Simulation summary

RhCu3 [Immm]
functional: PBEsol
calculated energy gap: 0.0 eV

KSe (dipotassium diselenide) [P-6m2], lattice parameters set to RbSe values
functional: PBEsol0
calculated energy gap: 2.3 eV

Sr3PBr3 [Pm-3m], lattice parameters set to Ca3PBr3 values
functional: HSE06
calculated energy gap: 1.9 eV

ordered Ba0.5Ca0.5Te [P4/mmm], lattice parameters set to SrCaTe2 values
functional: r2SCAN
calculated energy gap: 1.7 eV

Ag6SrF8 [R-3], +3% uniaxial deformation along [1-100]
functional: HSE06
calculated energy gap: 2.3 eV

Y4N2O3 [C2/m]
functional: HSE06
calculated energy gap: 3.0 eV

ZnSe (zinc selenide), +1% uniaxial deformation along [110]
functional: HSE12s
calculated energy gap: 2.6 eV
lab value: unstrained ZnSe (F-43m): band gap 2.7 eV (bulk)

Pt3IrTi4Ge4 [P-43m]
functional: PBEsol
calculated energy gap: 0.0 eV

6H-silicon carbide
functional: LDA
calculated energy gap: 2.1 eV
lab value: band gap 3.0 eV (6H, 300 K)

AuC2N3 [Cmcm], -1.2% (001) biaxial strain
functional: r²SCAN+rVV10
calculated energy gap: 2.3 eV

In2Cu2SO3 [Cm]
functional: GW (G0W0@HSE06)
calculated energy gap: 1.5 eV

PbAg2S2 [P-3m1], on the lattice of BaAg2S2
functional: HSE06
calculated energy gap: 1.1 eV

In3Sc4N7 [R3m]
functional: LDA
calculated energy gap: 0.7 eV

SnHf2S4Se2 [P3m1]
functional: r²SCAN+rVV10
calculated energy gap: 0.9 eV

ErHBr2 [P6_3/mmc]
functional: HSE06+D3(BJ)
calculated energy gap: 0.0 eV

Ga2Se2Te [I4_1md], -1% uniaxial deformation along [001]
functional: HSEsol
calculated energy gap: 2.5 eV

BiAgFr2Br5Cl [I4mm]
functional: PBE0-1/3
calculated energy gap: 3.5 eV

h-boron nitride, shear strain of +4.5% between the [0001] and [1-100] directions
functional: HSE06
calculated energy gap: 5.5 eV
lab value: unstrained BN (hexagonal, P63/mmc): band gap 5.97 eV (bulk)

PdCo2Mn [P4mm], external pressure of 9 GPa
functional: r²SCAN+rVV10
calculated energy gap: 0.0 eV

monoclinic aluminum niobate
functional: r2SCAN
calculated energy gap: 4.0 eV

SiN2 [Pa-3]
functional: HSE06
calculated energy gap: 6.7 eV

Ga2CdTe2Se2 [C2]
functional: mBJ
calculated energy gap: 2.0 eV

Al7InAs5P3 [R3m]
functional: PBE0+SOC
calculated energy gap: 1.9 eV

InGaN2 [Pmn21]
functional: HISS
calculated energy gap: 2.3 eV
lab value: In0.5Ga0.5N (alloy, wurtzite, P63mc): band gap 1.75 eV (film, 295 K, optical absorption)